DFT results

crystal & space group & case & theory & result & lab value \\
\hline
Ti$_2$HfCN$_2$ & Immm & (100)-plane biaxial strain: -2.4% & DFT (PBEsol) & cell parameter a 3.109 Å; b-axis lattice constant 4.285 Å; unit-cell parameter c 8.950 Å; ρ$_{calc}$ 8.752 g cm⁻³; ⟨d$_{NN}$⟩ 2.141 Å; shortest N–neighbor distance in the first coordination shell 2.143 Å & - \\
HfZr$_3$O$_8$ & I$\bar{4}$2m & (110)-plane biaxial strain: -0.75% & DFT (PBEsol) & cell parameter a 5.059 Å; unit-cell parameter c 10.27 Å; ρ$_{calc}$ 7.329 g cm⁻³; ⟨d$_{NN}$⟩ 2.069 Å; shortest Zr–neighbor distance in the first coordination shell 2.067 Å; longest Zr–neighbour distance in the first coordination sphere 2.083 Å & - \\
Li$_2$NiTiS$_4$ & P2/m & -2% uniaxial strain parallel to [001] & DFT (PBEsol) & cell parameter a 5.952 Å; b-axis lattice constant 3.399 Å; unit-cell parameter c 5.953 Å; ρ$_{calc}$ 3.430 g cm⁻³; ⟨d$_{NN}$⟩ 2.398 Å; shortest Li–neighbor distance in the first coordination shell 2.492 Å & - \\
HfO$_2$ (hafnium oxide) & C2/m & - & r2SCAN meta-GGA & cell parameter a 13.08 Å; b-axis lattice constant 3.950 Å; unit-cell parameter c 6.961 Å; ρ$_{calc}$ 8.137 g cm⁻³; ⟨d$_{NN}$⟩ 1.984 Å; conventional unit-cell parameter β 107.1 deg & HfO2 (tetragonal, P42/nmc): density 10010 kg/m³ \\
BaGe & Cmcm & +1% uniaxial strain along [100] & DFT (PBE) & cell parameter a 5.147 Å; b-axis lattice constant 12.18 Å; unit-cell parameter c 4.341 Å; ρ$_{calc}$ 5.126 g cm⁻³; ⟨d$_{NN}$⟩ 3.080 Å; shortest Ge–neighbor distance in the first coordination shell 2.680 Å & BaGe (Cmcm): a = 5.062, b = 11.954, c = 4.301 Å (X-ray diffraction, on the paper's own axes) \\
hexagonal close-packed lanthanum & - & - & DFT (PBEsol) & cell parameter a 3.658 Å; unit-cell parameter c 5.950 Å; ρ$_{calc}$ 6.691 g cm⁻³ & La (hexagonal close-packed, P63/mmc): density 6.17 g/cm³ (293 K) \\
In$_2$GaAlO$_6$ & Cm & (001)-plane biaxial strain: +3% & DFT (PBE) & cell parameter a 13.12 Å; b-axis lattice constant 3.318 Å; unit-cell parameter c 6.017 Å; ρ$_{calc}$ 5.518 g cm⁻³; ⟨d$_{NN}$⟩ 1.945 Å; shortest O–neighbor distance in the first coordination shell 1.841 Å & - \\
NaLiNb2O6 & R3 & at 1.5 GPa & DFT (PBEsol) & cell parameter a 5.310 Å; unit-cell parameter c 13.74 Å; ρ$_{calc}$ 4.628 g cm⁻³; ⟨d$_{NN}$⟩ 1.954 Å; shortest Nb–neighbor distance in the first coordination shell 1.882 Å; longest Nb–neighbour distance in the first coordination sphere 2.101 Å & - \\